Formula  Symmetry  System  Theory  Remark  Result  experiment
Ti₂Co  I4/mmm  -  hybrid DFT (HSE06)  -  density of states within about 0.2 eV of the Fermi level 0.537 states/eV per atom; spin polarisation near the Fermi level 5.34 %; largest spin moment on one atom 1.533 μB  -
Pt₄AgCu₅  -  film, in (101) orientation,, about 8 Å thick ({501} on the underlying tetragonal axes), with Co for the outermost Cu  DFT (r2SCAN)  -  density of states within about 0.2 eV of the Fermi level 0.695 states/eV per atom; spin polarisation near the Fermi level -6.84 %; largest spin moment on one atom 2.171 μB  -
Sc6ZnTe2  P-62m  (10-10) surface, 6.7 Å film  HISS  -  density of states within about 0.2 eV of the Fermi level 0.826 states/eV per atom  -
SnAu  Pm-3m  (110) surface, 7.4 Å film  hybrid DFT (HSE06)  -  density of states within about 0.2 eV of the Fermi level 0.286 states/eV per atom  -
trinickel aluminide  P6₃/mmc  -  hybrid DFT (HSE06)  -  density of states within about 0.2 eV of the Fermi level 0.360 states/eV per atom; spin polarisation near the Fermi level -21.02 %; largest spin moment on one atom 0.547 μB  Ni3Al (cubic Cu3Au type (L1_2), Pm-3m): ordered moment = 0.075 μB (for Ni, magnetisation)
Nb₄AlGeC₂  P6̄m2  -  vdW-DF3-opt2  -  density of states within about 0.2 eV of the Fermi level 0.393 states/eV per atom  -
Pt2Ni3Al5  P4/mmm  (101) surface, 8.7 Å film  BEEF-vdW  -  density of states within about 0.2 eV of the Fermi level 0.448 states/eV per atom  -
Ti4N3  I4/mmm  (100) surface, 10.4 Å film  hybrid DFT (HSE06)  -  density of states within about 0.2 eV of the Fermi level 0.421 states/eV per atom  -
Ta₄MoCr  P4/mmm  -  DFT-LDA  -  density of states within about 0.2 eV of the Fermi level 1.044 states/eV per atom  -
HfNb₂Ga₂  P4/mbm  -  r2SCAN+SOC  -  density of states within about 0.2 eV of the Fermi level 0.609 states/eV per atom  -
(110)-oriented Ca₂PtAs₂ surface  C2/m  7.9 Å film  DFT (PBEsol)  -  density of states within about 0.2 eV of the Fermi level 0.487 states/eV per atom  -
SrMg2In6  Immm  (100) surface, 8.9 Å film  DFT (r2SCAN)  -  density of states within about 0.2 eV of the Fermi level 0.422 states/eV per atom  -
(100)-oriented NiCu₂Al surface  I4/mmm  7.0 Å film  DFT (r2SCAN)  -  density of states within about 0.2 eV of the Fermi level 0.424 states/eV per atom  -
TiRu₃Al₂  -  film, in (010) orientation,, about 13 Å thick ({110} on the underlying cubic axes), with Ga for the outermost Al  DFT (r2SCAN)  -  density of states within about 0.2 eV of the Fermi level 0.742 states/eV per atom  -
(110)-oriented Ca₃LaGe₂ surface  Pmc2₁  4.2 Å film  r2SCAN+D3(BJ)-ATM  -  density of states within about 0.2 eV of the Fermi level 0.603 states/eV per atom  -
Zr₃CoAl₃Sn₂  P6̄2m  -  hybrid DFT (HSE06)  -  density of states within about 0.2 eV of the Fermi level 0.269 states/eV per atom; spin polarisation near the Fermi level -11.33 %; largest spin moment on one atom 1.461 μB  -
(101̄0)-oriented La₃IrNi₂Sn₃ surface  P6̄2m  12.8 Å film  r2SCAN+rVV10  -  density of states within about 0.2 eV of the Fermi level 0.475 states/eV per atom  -
GaSnBi  -  film, in (110) orientation,, about 12 Å thick, with Al for the outermost Ga  hybrid DFT (HSE06)  doubtful  density of states within about 0.2 eV of the Fermi level 0.389 states/eV per atom  -
(001)-oriented Rh₄Pt surface  I4/m  7.6 Å film  r2SCAN+SOC  -  density of states within about 0.2 eV of the Fermi level 1.773 states/eV per atom  -
(001)-oriented B1 thorium monocarbide surface  -  7.9 Å film  DFT (PBEsol)  -  density of states within about 0.2 eV of the Fermi level 0.467 states/eV per atom  -
Ni3AgSn2Bi  Cm  (010) surface, 6.3 Å film  r2SCAN+rVV10  -  density of states within about 0.2 eV of the Fermi level 0.653 states/eV per atom  -
(100)-oriented SrCu₂AsSb surface  P4/nmm  8.8 Å film  OFR2  doubtful  density of states within about 0.2 eV of the Fermi level 0.497 states/eV per atom  -
(010)-oriented Ag₂Al surface  Cm  5.8 Å film  DFT (PBEsol)  doubtful  density of states within about 0.2 eV of the Fermi level 0.265 states/eV per atom  -
Ta5Mo4Ni  P4/mmm  (110) surface, 9.0 Å film  r2SCAN+rVV10  -  density of states within about 0.2 eV of the Fermi level 0.752 states/eV per atom  -